Calculated properties

We ran r2SCAN+U on Ca6Ni5O15 [P21] and found that its bulk modulus B0 is 116 GPa.

We ran r2SCAN+U on rhombohedral Ba3Co2O8 [R-3m, rhombohedral] and found that its bulk modulus B0 is 78 GPa.

We ran r2SCAN+rVV10 on K6OSe2 [P-3m1] and found that its bulk modulus B0 is 22 GPa.

When rock salt plutonium arsenide is calculated with r2SCAN+rVV10, the bulk modulus B0 is 68 GPa. As measured, PuAs (Fm-3m) has a bulk modulus of 69 GPa.

We ran r²SCAN on cubic Au2BPd6 [Fm-3m, cubic] and found that its bulk modulus B0 is 173 GPa.

We ran r²SCAN on BaIr2As2 [I4/mmm] and found that its bulk modulus B0 is 96 GPa.

When tetragonal GeSeY2 [I41/amd, tetragonal] is calculated with r2SCAN+rVV10, the bulk modulus B0 is 76 GPa.

When orthorhombic In4La3Mg4 [Immm, orthorhombic] is calculated with r²SCAN, the bulk modulus B0 is 50 GPa.

When trigonal GeS2Y3 [P-3m1, trigonal] is calculated with r²SCAN, the bulk modulus B0 is 80 GPa.

When tetragonal Ca4CuGa [I422, tetragonal] is calculated with r²SCAN, the bulk modulus B0 is 31 GPa.

We ran r²SCAN on orthorhombic Al2CuSc [Cmcm, orthorhombic] and found that its bulk modulus B0 is 105 GPa.

We ran r²SCAN on monoclinic Pd2Sr2Zn3 [C2/m, monoclinic] and found that its bulk modulus B0 is 58 GPa.

We ran r²SCAN on trigonal Si7Zr10 [P-31m, trigonal] and found that its bulk modulus B0 is 134 GPa.

When tetragonal AuCa2Sn [P4/mmm, tetragonal] is calculated with r²SCAN, the bulk modulus B0 is 49 GPa.

We ran r²SCAN on Co5Ir3 [C2/c] and found that its bulk modulus B0 is 257 GPa.

We ran r²SCAN on monoclinic BaPd3Si2 [C2/m, monoclinic] and found that its bulk modulus B0 is 97 GPa.

When orthorhombic Mn5Si [Cmmm, orthorhombic] is calculated with r²SCAN, the bulk modulus B0 is 92 GPa.

When tetragonal CrHfO6Ta [P42nm, tetragonal] is calculated with r2SCAN+U, the bulk modulus B0 is 230 GPa.

We ran r2SCAN+rVV10 on Y4As3 [R-3m] and found that its bulk modulus B0 is 65 GPa.

We ran r2SCAN+rVV10 on monoclinic C4H10N8NiS2 [C2/c, monoclinic] and found that its bulk modulus B0 is 26 GPa.

We ran r²SCAN on cubic AlNiRuZr [F-43m, cubic] and found that its bulk modulus B0 is 177 GPa.

When hexagonal GeInMg [P-62m, hexagonal] is calculated with r²SCAN, the bulk modulus B0 is 55 GPa.

We ran r2SCAN+rVV10 on monoclinic C9H7AgN2 [P21, monoclinic] and found that its bulk modulus B0 is 12 GPa.

When PuRuB4 [Cmmm] is calculated with r²SCAN, the bulk modulus B0 is 231 GPa.

We ran r²SCAN on rhombohedral Ag3Pt2 [R-3m, rhombohedral] and found that its bulk modulus B0 is 165 GPa.

When orthorhombic SbSeY2 [Pmmn, orthorhombic] is calculated with r2SCAN+rVV10, the bulk modulus B0 is 74 GPa.

We ran r²SCAN on orthorhombic CrN2W [Amm2, orthorhombic] and found that its bulk modulus B0 is 276 GPa.

We ran r²SCAN on cubic CoGaIrTi [F-43m, cubic] and found that its bulk modulus B0 is 211 GPa.

We ran r²SCAN on Sc2RhPdGa4 [Amm2] and found that its bulk modulus B0 is 122 GPa.

We ran r²SCAN on orthorhombic Si4Y3 [Cmcm, orthorhombic] and found that its bulk modulus B0 is 80 GPa.

We ran r²SCAN on BaMg2Sn2 [P4/nmm] and found that its bulk modulus B0 is 41 GPa.

When tetragonal InLaPd6 [P4/mmm, tetragonal] is calculated with r²SCAN, the bulk modulus B0 is 134 GPa.